Simulation summary

DFT (r2SCAN) gives Cs₃CuO₃ [P1̄, No. 2] a formation energy per atom of -1.1 eV/atom.
DFT (r2SCAN) gives CaMnSn [P4/nmm, No. 129] a formation energy per atom of -0.5 eV/atom.
r2SCAN+rVV10 predicts that Zn₃Ru₈Te₁₉ [Pmn2₁, No. 31] has a formation energy per atom of -0.4 eV/atom.
DFT (r2SCAN) predicts that YZn₃ [Pnma, No. 62] has a formation energy per atom of -0.4 eV/atom. Experimentally, it has a formation enthalpy of -160 kJ/mol (give or take 0.02, extrapolated from higher temperatures, at 298 K, from the vapour pressure of zinc).
r2SCAN+rVV10 gives Rb3Ag2GaS4 [P21/c] a formation energy per atom of -1.0 eV/atom.
rev-vdW-DF2 gives GeCOF₆ [P1, No. 1] a formation energy per atom of -2.0 eV/atom.
DFT (r2SCAN) predicts that Ti2VMn5Co4Ge4 [P-42m] has a formation energy per atom of -0.2 eV/atom.
DFT (r2SCAN) gives Gd3ZnO [Pm-3m] a formation energy per atom of -1.3 eV/atom.
r2SCAN+U predicts that NbVO₅ [Cc, No. 9] has a formation energy per atom of -2.7 eV/atom.
r2SCAN+rVV10 gives Na₂PdP₂ [Cmcm, No. 63] (no spin) a formation energy per atom of -0.4 eV/atom.
DFT (r2SCAN) predicts that ordered AuIn₀.₅Ga₁.₅ [P4̄m2, No. 115] has a formation energy per atom of -0.2 eV/atom.
DFT (r2SCAN) gives ZnB₂S₄ [I4̄, No. 82] a formation energy per atom of -0.6 eV/atom.
r2SCAN+rVV10 predicts that Er11Ga2Si10 [Immm] has a formation energy per atom of -0.9 eV/atom.
r2SCAN+D4 predicts that delafossite CuGaO2 [R-3m] has a formation energy per atom of -1.5 eV/atom.
DFT (r2SCAN) predicts that Ag₄CdSn [F4̄3m, No. 216] has a formation energy per atom of 0.1 eV/atom.
DFT (r2SCAN) predicts that KTe2 [C2/c] has a formation energy per atom of -0.7 eV/atom.
r2SCAN+rVV10 gives TlAgI₂ [I4/mcm, No. 140] a formation energy per atom of -0.5 eV/atom.
r2SCAN+rVV10 gives Ag₃CuSi₂Te₆ [P1, No. 1] a formation energy per atom of -0.1 eV/atom.
DFT (r2SCAN) gives Y₂Zr₃O₉ [P1̄, No. 2] a formation energy per atom of -3.8 eV/atom.
r2SCAN+U gives NaNbSb₂O₆ [Pa3̄, No. 205] a formation energy per atom of -2.1 eV/atom.
DFT (r2SCAN) predicts that CaRh₂O₄ [P4₁22, No. 91] has a formation energy per atom of -1.6 eV/atom.
DFT (r2SCAN) gives CaB₂O₄ [C2/c, No. 15] a formation energy per atom of -2.9 eV/atom. In the lab, CaB2O4 (orthorhombic, Pbcn) shows a formation enthalpy of -2031 kJ/mol.
DFT (r2SCAN) gives CuBeSi₃As₅ [P1, No. 1] a formation energy per atom of -0.2 eV/atom.
DFT (r2SCAN) gives LiCaSb [Pnma, No. 62] a formation energy per atom of -1.1 eV/atom.
DFT (PBEsol) gives Ru₂Be₃Ge [P4/mmm, No. 123] a formation energy per atom of -0.2 eV/atom.
DFT (r2SCAN) gives InO [I4/mmm] a formation energy per atom of -1.5 eV/atom.
DFT (r2SCAN) gives Ta₄CN [P3̄m1, No. 164] a formation energy per atom of -0.8 eV/atom.
DFT (r2SCAN) gives Ga₂TaNb₃O₁₂ [C2/m, No. 12] a formation energy per atom of -2.7 eV/atom.
DFT (r2SCAN) gives ScMnPt₂ [P4/mmm, No. 123] a formation energy per atom of -1.0 eV/atom.
DFT (r2SCAN) predicts that Zn2GeSiAs4 [I-4] has a formation energy per atom of -0.3 eV/atom.
DFT (r2SCAN) predicts that Zn6Mn5Ge2SiN14 [P1] has a formation energy per atom of -0.4 eV/atom.
r2SCAN+rVV10 gives In₄Al₂S₉ [P6₃cm, No. 185] a formation energy per atom of -0.9 eV/atom.